First-principles data

AcCsSSe in R3m, #160 by PBEsol -> mean atomic volume 35.6 Å³ per atom
ZnRbCsS in F-43m, #216 by r2SCAN -> ρ 3.776 g/cm^3, mean nearest-neighbour (NN) spacing 3.560 Å, unit-cell parameter a 8.220 Å, avg. NN distance at the S site (8 neighbors) 3.560 Å
GdNaSe2 in R-3m, #166 by r2SCAN -> theoretical energy gap 1.94 eV
NiV4 in C2/m, #12, (001) biaxial strain, ε_∥ = +3%, ε_⊥ = 0 by PET-OMat-S (machine-learned potential) -> strain energy 27.57 meV atom⁻¹, direction-averaged in-plane stress σ_ip (positive for tension) 10.90 GPa
NiScGe in P63mc, #186 by PET-OMat-S (machine-learned potential) (remark: without LO-TO splitting) -> top zone-centre optical mode 276 1/cm
Rh2Ru4WTa in P4/mmm, #123 by PBEsol -> electron-phonon resistivity at 300 K 12.4 uOhm cm
Pb3Zn3Te4Se2 in P1 by LDA (remark: doubtful) -> m_e* 0.27 m_e
HgAs2 in Fmmm, #69 by r2SCAN (remark: doubtful: two programs disagree under PBEsol) -> mean atomic volume 25.7 Å³ per atom
SnP2 in Pa-3, #205 by PET-OMAD-S (machine-learned potential) -> formation energy per atom -0.04 eV per atom
ordered Ba0.25Sr0.5Ca0.25Se0.5S0.5 in P2/m, #10 by r2SCAN -> mean Se–neighbor distance (6 nearest neighbors) 3.098 Å, mean S–neighbor distance (6 nearest neighbors) 3.097 Å
L12 MnNi3 in Pm-3m, -1% uniaxial strain along [001] by PET-OMat-S (machine-learned potential) (remark: without LO-TO splitting) -> top zone-centre optical mode 290 1/cm
PtRhIrTi in Pmmm, #47, uniaxially strained by +3% along [100], zero transverse strain by r2SCAN -> DOS within ~0.2 eV of E_F 0.503 states/eV per atom, average electron speed at the Fermi level 5.157 10⁵ m/s, strain energy 16.94 meV atom⁻¹, uniaxial normal stress (compression negative) 12.12 GPa
AlB5N6 in P3m1, #156 by PBEsol (remark: without LO-TO splitting) -> top zone-centre optical mode 1245 1/cm
LiIn3 in I4/mmm by HSE06 -> lowest ω_opt(Γ) (< 0 if imaginary) 60.09 1/cm
VIr3 in Pm-3m by r2SCAN+rVV10 -> mean atomic volume 13.7 Å³ per atom; vs measured: volume 13.85 Å³/atom (diffraction)
SrCa4CdSe6 in C2/m, -3.6% biaxial strain in the (010) plane by r2SCAN -> maximum first-shell bond length around selenium 3.032 Å, perpendicular strain ε_⊥ along the (010) normal 2.872 %
NbTe2IBr in P-1, #2 by HSE06+D3(BJ) -> theoretical energy gap 0.63 eV
cubic gallium(III) arsenide by PET-OMAD-S (machine-learned potential) -> K_0 64 GPa; vs measured: bulk modulus 78 GPa (single crystal, undoped, ultrasound)
Nb2W2Ta in I4/mmm, #139 by PBEsol -> basal-plane resistivity scaling figure of merit (ρ_0λ) 5.907 10⁻¹⁶ Ω m², product of resistivity and electron mean free path along the c direction 8.098 10⁻¹⁶ Ω m², ν_H 0.372, longitudinal wave speed c_L in a polycrystal 4.722 km/s, polycrystalline shear wave velocity 2.134 km/s, Θ_D (elastic) 280.5 K
Mn3Pt in P63/mmc by MACE-MPA-0 (machine-learned potential) -> lowest ω_opt(Γ) (< 0 if imaginary) 87.82 1/cm
ZnBeSeTe in Pmm2, #25, uniaxially strained by +1.5% along [001], zero transverse strain by rMS-RPBEl -> theoretical lowest direct band-gap energy E_dir 1.704 eV
GaCd3Sr in I4mm, #107 by HSE12 -> DOS within ~0.2 eV of E_F 0.365 states/eV per atom
Cu2Ni2Ge in P-3m1, #164, fixed Ni2Zn2Ge cell by LDA -> DOS within ~0.2 eV of E_F 0.578 states/eV per atom
Mn3VGe2C2 in P3m1, #156 by LDA -> DOS within ~0.2 eV of E_F 0.708 states/eV per atom, spin polarisation in the vicinity of the Fermi level -14.92 %, maximum site-projected spin moment 1.778 Bohr magnetons
CsRbSbF5 in Amm2 by PBEsol -> lowest ω_opt(Γ) (< 0 if imaginary) 23.82 1/cm, mean clamped-ion dielectric constant 2.466, direction-averaged n(0) 1.570
barium thioaluminate in I422, #97 by GW (G₀W₀@HSE06) -> theoretical lowest direct band-gap energy E_dir 5.476 eV; vs measured: BaAl2S4 (cubic, Pa-3): band gap 4.1 eV
Zr2S in P63/mmc, #194, under uniaxial strain of -0.75% in the [0001] direction by PET-OMAD-S (machine-learned potential) -> strain energy 0.552 meV atom⁻¹, uniaxial normal stress (compression negative) -1.165 GPa
ordered YAgTe0.5Se1.5 in Cm, #8 by PET-MAD-S 1.6 (machine-learned potential) -> VRH shear modulus G 24.96 GPa, polycrystalline Young's modulus (Hill) 64.45 GPa, maximum zone-centre vibrational frequency of the computational cell 192.6 1/cm, ΔH_mix relative to YAgSe2 (P-421m) and YAgTe2 (P-421m) 8.755 meV atom⁻¹, ν_H 0.291, longitudinal wave speed c_L in a polycrystal 3.726 km/s
HgBeZn2S2Se2 in P2 by PBEsol -> formation energy per atom -0.62 eV per atom
Na2AsF5 in I4mm by HSE06 -> theoretical energy gap 6.55 eV
LaIrAs in I41md, +2% biaxial strain in the (100) plane, other dimensions held by PBEsol (remark: without LO-TO splitting) -> top zone-centre optical mode 229 1/cm
HfRb2F4Cl2 in C2/m, #12 by r2SCAN (remark: doubtful: two programs disagree under PBEsol) -> unit-cell parameter a 12.31 Å